DFT results

[r2SCAN+rVV10] SmAl3Br12 (#152): mean atomic volume = 35 Å³ per atom
[r2SCAN meta-GGA] RhCuB (#43), (1 1 0) facet: γ_surf = 1.7 J/m²
[a thermal average over PBEsol's bands (fitted to HSE06's)] cesium hydrosulfide (CsSH) (#87): m*_cond (electrons) = 0.62 m₀
[r2SCAN meta-GGA] β-NaFeO2-type magnesium silicon nitride: ε_s = 8; vs measured: static permittivity = 10 (powder)
[r2SCAN meta-GGA] Li2SrAg2 (#139): net magnetization = 0.0 μ_B/atom
[r2SCAN meta-GGA] Hf3Rh (#63): mean atomic volume = 20 Å³ per atom
[r2SCAN+U] GdCrTeO6 (#163): density = 6.35 g/cc, energy relative to the most stable decomposition products = -16 meV atom⁻¹
[r2SCAN meta-GGA] HgIn4Te3 (P2/c): plasma energy ħω_p (r2SCAN) = 2.66 eV, ρ(300 K) for 8 nm × 8 nm wire from r2SCAN = 157.0 uOhm cm, r2SCAN electron-phonon resistivity at 77 K in the Ziman approximation = 28.72 uOhm cm, electron transport lifetime τ_tr at 300 K (Drude model, r2SCAN) = 5.5 fs, temperature coefficient of resistivity (TCR) due to electron-phonon scattering at 300 K, calculated with r2SCAN = 0.339 % per K, maximum-to-minimum directional resistivity ratio from the r²SCAN functional = 1.19
[r2SCAN0] Ba2ZnTeO6 (#225): computed energy gap = 4.2 eV; vs measured: Ba2ZnTeO6 (12-layer polytype, R-3m): band gap = 3.52 eV (powder, UV-visible absorption)
[DFT (PBEsol)] cherepanovite (rhodium monoarsenide): density = 9.65 g/cc, energy relative to the most stable decomposition products = -8 meV atom⁻¹, total density of states (TDOS) at E_F = 0.47 per eV per atom; vs measured: density = 9.72 g/cm³ (cherepanovite)
[r2SCAN meta-GGA] Ti5Si2C3 (#166): enthalpy of formation = -0.9 eV per atom
[DD-r2SCANH with spin-orbit coupling] double perovskite Sr2CaUO6: DD-r²SCANH E_g(min. direct) − E_g(fundamental) = 0.02 eV
[PBEsol+DMFT at 600 K with no U on the anions] MgFeGaO4 (#91), double counting: following, bands: pbesol, kelvin: 600, wavelength: 633: E_g (paramagnetic, DMFT optics) = 2.1 eV, DMFT reflectance at 633 nm = 11 %, absorption coefficient at a wavelength of 633 nm from dynamical mean-field theory = 0.0 per μm, E(α = 5 μm⁻¹) in DMFT (insulator) = 3.6 eV, DMFT solar absorptance of an insulating film 200 nm thick = 5 %
[G0W0 from r2SCAN] MgTe (F-43m): G₀W₀ onset energy for fast impact ionization by hot electrons = 7.14 eV, computed G₀W₀ bandgap E_g entering the impact ionisation rates = 4.09 eV, onset energy of fast impact ionization for holes (G0W0) = 9.7 eV, one-shot GW lifetime of electrons 15 eV above the bottom of the conduction band = 0.50 fs; vs measured: band gap = 3.6 eV
[r2SCAN meta-GGA] Mn2InCr3Se8 (#166): net magnetization = 1.4 μ_B/atom
[r2SCAN meta-GGA] Ti8Al4C3O (#194), temperature: 300, grain: 20: four-phonon scattering fraction for heat-carrying modes at 300 K from the Boltzmann transport equation with r2SCAN = 8.1 %, r2SCAN BTE mean free path Λ_50 at 50% thermal conductivity accumulation at 300 K = 57.4 nm
[HSEsol] WSb14O24 (P1): mean atomic volume = 17 Å³ per atom
[r2SCAN meta-GGA] BaPt2O6 (#162): mean atomic volume = 15 Å³ per atom
[r2SCAN meta-GGA] Co4Ga3Ge (#146), (10-11) facet: γ_surf = 1.6 J/m²
[DFT (PBEsol)] antiperovskite Er3TlC, (2 1 0) facet: vacuum work function = 3.1 eV
[HSE06 hybrid DFT] Sr3Ga3SbSi2O14 (#150): computed min. direct gap = 5.65 eV, density = 4.78 g/cc, energy relative to the most stable decomposition products = -30 meV atom⁻¹
[r2SCANh] AgBi3O6 (#10): computed min. direct gap = 1.52 eV, computed E_g (with SOC) = 1.38 eV, density = 9.07 g/cc, energy relative to the most stable decomposition products = 73 meV atom⁻¹
[G0W0 from r2SCAN] orthorhombic platinum silicide: inelastic lifetime τ of 2 eV electrons in the G0W0 approximation = 9.1 fs, single-shot GW inelastic MFP of excited electrons at 2 eV = 6.5 nm, single-shot GW inelastic MFP of excited electrons at 5 eV = 2.2 nm, G0W0 hole lifetime at 2 eV = 14.4 fs, G0W0 hole inelastic mean free path at 2 eV = 7.0 nm
[PBEsol, for the best-conducting or the mean polarisation] ScZr3N (#221), wavelength: 633, thickness: 10 (remark: above a zero of ε1 at 1.62 eV that is too damped to count): lowest plasmon energy for the most conductive or the average polarisation = 12.04 eV
[r2SCAN meta-GGA] ZnBeGe2N4 (#82), (1 0 0) facet: γ_surf = 2.5 J/m²
[r2SCAN meta-GGA] SrPdAs (#194): density = 6.28 g/cc, energy relative to the most stable decomposition products = -47 meV atom⁻¹, E_coh = 4.00 eV per atom, total density of states (TDOS) at E_F = 0.60 per eV per atom
[HSE06 hybrid DFT] Mg2CdZn2Se5 (C2): computed min. direct gap = 2.66 eV
[r2SCAN meta-GGA] MgHf2 (#139): net magnetization = 0.0 μ_B/atom
[r2SCAN+rVV10] chalcopyrite MgSnAs2: r2SCAN-BTE κ_l ∥ a at 300 K = 12.81 W/(m K), b-axis κ_l at T = 300 K obtained by solving the BTE with the r²SCAN functional = 12.81 W/(m K), lattice thermal conductivity κ_L in the c direction at 300 K from the phonon BTE with the r2SCAN functional = 13.36 W/(m K), r2SCAN BTE mean free path Λ_50 at 50% thermal conductivity accumulation at 300 K = 271.6 nm, direction-averaged phonon thermal conductivity of the isotopically pure crystal at 300 K from the Boltzmann transport equation with r2SCAN = 13.25 W/(m K), four-phonon scattering fraction for heat-carrying modes at 300 K from the Boltzmann transport equation with r2SCAN = 11.0 %
[r2SCAN meta-GGA] SrGd2O4 (#62): maximum magnetic moment on an individual atom = 6.85 μ_B, μ_0M_s = 0.00 T, FM stabilisation energy against the most favourable competing order = -3 meV per magnetic atom; vs measured: ordered moment = 6.8 μB (for Gd, 1.6 K, powder neutron diffraction)
[Boltzmann equation in the hybrid HSE06, with Al's mass set to 114.8] chalcopyrite copper aluminum disulfide (#122), temperature: 300, mass of: Al, mass: 114.8: κ_C/(κ_P + κ_C) at T = 300 K (phonon BTE, HSE06, mass substitution on one element) = 1.42 %, relative contribution of four-phonon processes to the scattering of heat-carrying modes at 300 K, from the HSE06 Boltzmann transport equation with the atomic mass of one element modified = 15.9 %, phonon mean free path at 50% cumulative lattice thermal conductivity at 300 K (BTE, HSE06, one element's mass changed) = 296.8 nm, a-axis lattice thermal conductivity at 300 K (BTE, HSE06, atomic mass of one element modified) = 10.14 W/(m K), lattice thermal conductivity along the b axis at 300 K from the Boltzmann transport equation in HSE06 with the atomic mass of one element changed = 10.14 W/(m K), κ_ph parallel to c at 300 K from the Peierls–Boltzmann equation at the HSE06 level, with one element assigned a different mass = 11.46 W/(m K)
[r2SCAN+U] Ca3In2O6 (Pmc21): mean atomic volume = 13 Å³ per atom